Calculated properties

crystal & space group & system & method & remark & result & lab value \\
\hline
Cd₂Zn₂S₃Se & Fmm2 & Cl_S defect (site 2 of 2), 1 in 12 & GGA-PBEsol & - & calculated max. energy gap near EF 1.063 eV; calculated energy of the lowest unoccupied state relative to the highest occupied state 0.000 eV & - \\
MgSn₄Te₅ & C2/m & - & HLE16 & - & calculated max. energy gap near EF 0.573 eV; calculated energy of the lowest unoccupied state relative to the highest occupied state 0.573 eV & - \\
Sn₂Si₃C₂Ge₃ & C2 & Ga_Sn defect, 1 in 6 & HSE & doubtful: the k-mesh, or the interpolation on it, may be too coarse & calculated max. energy gap near EF 0.461 eV & - \\
Sc₃GaAl₂N₆ & P-3m1 & neutral Sc_Ga defect, 48-atom cell & GGA-PBEsol & - & calculated max. energy gap near EF 0.727 eV; calculated energy of the lowest unoccupied state relative to the highest occupied state 0.727 eV & - \\
RhSbS₃ & - & 2D form & HISS & - & calculated max. energy gap near EF 1.425 eV; calculated energy of the lowest unoccupied state relative to the highest occupied state 1.425 eV & - \\
BaTiF₅ & C2/c & neutral Hᵢ defect, 42-atom cell & HSE & - & calculated max. energy gap near EF 2.256 eV; calculated energy of the lowest unoccupied state relative to the highest occupied state 1.349 eV; net spin magnetization integrated over the cell 5 μ_B; largest atomic spin magnetic moment 0.910 μ_B & - \\
LuPb₂SbO₆ & C2/m & neutral Oᵢ defect, 30-atom cell & HSE & doubtful: the cell's symmetry or starting geometry may have kept it from a lower structure & calculated max. energy gap near EF 1.528 eV; calculated energy of the lowest unoccupied state relative to the highest occupied state 1.157 eV; net spin magnetization integrated over the cell 2 μ_B; largest atomic spin magnetic moment 1.199 μ_B & - \\
CdZn4O5 & I-4m2 & Cu substituting for Cd, 1 in 5 & HSE & doubtful & calculated max. energy gap near EF 1.892 eV & - \\
GaAl₃Sb₄ & P3m1 & neutral V_Sb defect (site 1 of 4), 32-atom cell & HSE & - & calculated max. energy gap near EF 0.217 eV; calculated energy of the lowest unoccupied state relative to the highest occupied state 0.000 eV & - \\
CuInW₂O₈ & P2 & neutral V_O defect (site 2 of 4), 24-atom cell & r²SCAN & - & calculated max. energy gap near EF 0.675 eV; calculated energy of the lowest unoccupied state relative to the highest occupied state 0.675 eV & - \\
Pb3Zr2TiO9 & Amm2 & - & OFR2 & - & calculated max. energy gap near EF 2.823 eV; calculated energy of the lowest unoccupied state relative to the highest occupied state 2.823 eV & - \\
RbK₂P & Fm-3m & Bi_P defect, 1 in 8 & DD-r2SCANH & - & calculated max. energy gap near EF 2.184 eV; calculated energy of the lowest unoccupied state relative to the highest occupied state 2.184 eV & - \\
BaB2SiSe6 & P1 & neutral Se vacancy (site 4 of 6), 30-atom cell & HSE & - & calculated max. energy gap near EF 2.865 eV; calculated energy of the lowest unoccupied state relative to the highest occupied state 2.865 eV & - \\
InSe₃ & P1 & Bi_Se defect (site 6 of 6), 2.78% Bi & HLE16 & - & calculated max. energy gap near EF 0.761 eV; calculated energy of the lowest unoccupied state relative to the highest occupied state 0.761 eV & - \\
2H delafossite YCuO₂ & - & - & HSE & - & calculated max. energy gap near EF 3.961 eV; calculated energy of the lowest unoccupied state relative to the highest occupied state 3.961 eV & YCuO2 (phase not stated): optical gap 3.5 eV \\
ScIn₂AlN₄ & R-3m & neutral Oᵢ defect, 32-atom cell & HSE & - & calculated max. energy gap near EF 2.676 eV; calculated energy of the lowest unoccupied state relative to the highest occupied state 2.676 eV & - \\
TaNbO₅ & C2 & N_O defect (site 2 of 6), 10% N & SCAN0 & doubtful & calculated max. energy gap near EF 2.707 eV & - \\
BaTiSe3 & P3m1 & As substituting for Se (9-fold site), 16.7% As & r2SCANh & doubtful & calculated max. energy gap near EF 0.289 eV; calculated energy of the lowest unoccupied state relative to the highest occupied state 0.000 eV; net spin magnetization integrated over the cell 0.125 μ_B; largest atomic spin magnetic moment 0.022 μ_B & undoped BaTiSe3 (P31c): band gap 0.2 eV (lowest absorption edge in polarised infrared transmission) \\
Al₃PO₇ & R3m & neutral Hᵢ defect, 33-atom cell & rSCAN & - & calculated max. energy gap near EF 5.995 eV; calculated energy of the lowest unoccupied state relative to the highest occupied state 0.000 eV & - \\
InGa₂AlSe₄ & P3m1 & - & r2SCAN+rVV10 & - & calculated max. energy gap near EF 1.173 eV; calculated energy of the lowest unoccupied state relative to the highest occupied state 1.173 eV & - \\
MgZn₂O₃ & C222₁ & Al_Mg defect, 1 in 8 & DFT-LDA & - & calculated max. energy gap near EF 1.353 eV; calculated energy of the lowest unoccupied state relative to the highest occupied state 0.000 eV & MgZn2O3 (alloy, P63mc): band gap 3.99 eV (film, optical transmission) \\
Cd6S5Se & R3 & - & M06-2X & - & calculated max. energy gap near EF 4.360 eV; calculated energy of the lowest unoccupied state relative to the highest occupied state 4.360 eV & - \\
InAl₇As₇Sb & Cm & Sn_As defect (site 1 of 7), 1 in 21 & r2SCAN+SOC & - & calculated max. energy gap near EF 1.257 eV; calculated energy of the lowest unoccupied state relative to the highest occupied state 0.000 eV & - \\
CaIrO3-type MnGeO₃ & - & - & r²SCAN & not the ground state & calculated max. energy gap near EF 1.169 eV; calculated energy of the lowest unoccupied state relative to the highest occupied state 1.169 eV & - \\